LDA predicts that VWS3Se in P3m1 has a magnetization M of 0.1 μ_B/atom.
GW (G₀W₀@HSE06) gives tetragonal Rb₂CsNbO₄ in I4̄2m (+4.5% shear strain between [001] and [100]) a calculated direct band gap of 5.655 eV.
PBEsol gives hexagonal TiMoInC in P6₃mc (remark: without LO-TO splitting) a highest-frequency Γ mode without LO–TO splitting of 678 cm⁻¹.
r²SCAN+D3(BJ) gives triclinic C₇H₉NO₂Se in P1 (on the lattice of C7H9NO2S) (remark: doubtful) a directional harmonic mean hole mass ⟨1/m_h*⟩⁻¹ of 3.373 m₀.
GLLB-SC gives Na2ZrSeO6 in R-3 (+2% biaxial strain in the (0001) plane) a calculated direct band gap of 3.844 eV.
HSE06+BSE predicts that ZnBe2S3 in Cc has a reflectivity at 589 nm of 18.65 % and a n(589 nm) of 2.520.
PET-MAD-S 1.6+D3(BJ) (machine-learned potential) predicts that rhombohedral HfZr₂S₃Se₃ in R3 (remark: without LO-TO splitting) has a highest-frequency Γ mode without LO–TO splitting of 302 cm⁻¹.
TM gives trigonal Ba₃MnBi₂O₉ in P3̄m1 a mean atomic volume of 15 Å^3/atom.
r²SCAN gives hexagonal UCuGa in P6₃/mmc (remark: doubtful) a lowest zone-centre optic mode frequency (negative when imaginary) of 98.65 cm⁻¹.
PET-OMat-S (machine-learned potential) predicts that Fe6PtGe in P4/mmm has a modulus of rigidity (Hill average) of 45.09 GPa, a polycrystalline Young's modulus (Hill) of 122.0 GPa, an elastic tensor component C11 of 185.2 GPa, an elastic tensor component C12 of 119.7 GPa, an elastic tensor component C13 of 128.9 GPa and an elastic tensor component C33 of 138.4 GPa.
PBEsol gives tetragonal MgMnSn in P4/nmm (spins ferromagnetic) a magnetization M of 0.8 μ_B/atom.
LAK predicts that lacunar spinel V₄GaS₈ in F4̄3m (+0.75% biaxial strain in the (001) plane) has a N(E) within ~0.4 eV of E_F of 0.658 states/eV per atom.
PBEsol predicts that trigonal In₅AlAs₄Sb₂ in P3m1 has a modulus of rigidity (Hill average) of 24.21 GPa, a polycrystalline Young's modulus (Hill) of 62.86 GPa, an elastic tensor component C11 of 87.49 GPa, an elastic tensor component C12 of 36.42 GPa, an elastic tensor component C13 of 30.28 GPa and an elastic tensor component C33 of 98.99 GPa.
HISS gives monoclinic Y₃Zn₄Al₂ in C2/m a N(E) within ~0.2 eV of E_F of 0.480 states/eV per atom.
Measurements on C2H5N11O2 (P-1) find a = 7.108, b = 7.304, c = 8.78 Å (single crystal, 153 K, single-crystal X-ray diffraction, on the paper's own axes). HSE06+D3 predicts that triclinic C₂H₅N₁₁O₂ in P1̄ has a lattice parameter a of 7.215 Å, a b-axis length of 7.227 Å, a unit-cell parameter c of 8.787 Å, a density ρ of 1.705 g/cm³, a mean NN distance of 1.190 Å and a minimum first-shell distance around N of 1.030 Å.
rev-vdW-DF2 gives trigonal NiPt₃O₈ in P3̄m1 (+2.25% biaxial strain in the (0001) plane, other dimensions held) a calculated band gap of 0.5 eV.